DFT results

| Crystal | Symmetry | Functional | Theoretical band gap [eV] | experimental value |
|---|---|---|---|---|
| Th2S3-type Ti2O3 | - | evGW0 | 0.63 | Ti2O3 (corundum): band gap = 0.1 eV (approximate, low-temperature semiconducting phase) |
| Cu2BeGeS4 | I-4, tetragonal | HSE06 | 2.36 | - |
| BaZnOS | Cmcm, orthorhombic | DD-RSH-CAM with spin-orbit coupling | 4.17 | band gap = 3.9 eV (powder, diffuse reflectance) |
| X2-Y2SiO5 | C2/c, monoclinic | an optimally tuned hybrid with spin-orbit coupling | 7.65 | optical gap = 6.69 eV (8 K) |
| Zn2InGaO5 | P6_3/mmc, hexagonal | HSE06 | 3.07 | band gap = 3.23 eV (powder, optical gap) |
| YZr2N3 | P-3m1 | r2SCAN | 0.00 | - |
| NaAu3O4 | P2_1/c, monoclinic | r2SCANh | 1.14 | - |
| RhNbO4 | I4_1md, tetragonal | G0W0 with spin-orbit coupling | 1.94 | - |
| NaTlS3 | Cmc2_1, orthorhombic | HSE06 | 1.69 | - |
| Bi2InS4 | R-3m | r2SCAN+rVV10 | 0.00 | - |
| Sc2CuSe | Pnma, orthorhombic | HSE06 | 0.00 | - |
| K2SiAs2 | Ibam, orthorhombic | HSE06 with spin-orbit coupling | 1.72 | - |
| BeSiBiP | Cc | G0W0 with spin-orbit coupling | 0.88 | - |
| Ga4SnSb2Se | I-42m, tetragonal | HSE06 | 0.56 | - |
| Ca3In2O6 | Pmc2_1, orthorhombic | HSE06 | 3.81 | - |
| Mg2InPN4 | Pmn21 | HSE06 | 3.27 | - |